First-principles data

- Ga₃PAs₂ (space group Cc): PET-OMat-S (machine-learned potential) formation energy per atom -0.36 eV atom⁻¹
- Se₃Cl₂ (space group P2₁/c), +2.4% [100] uniaxial strain: LDA average volume per atom 23.9 Å³ per atom
- wurtzite CdTe: r2SCAN (remark: without LO-TO splitting) highest-frequency Γ mode without LO–TO splitting 143 cm^-1 [lab value: CdTe (F-43m): highest zone-centre phonon = 141 cm⁻¹ (Raman scattering)]
- TiCuAl4 (space group Amm2): PBE unit cell dimension a 3.866 Å, unit cell dimension b 3.942 Å, c lattice constant 11.98 Å, ρ 3.990 g cm⁻³, ⟨dNN⟩ 2.731 Å, smallest first-neighbour distance of titanium 2.764 Å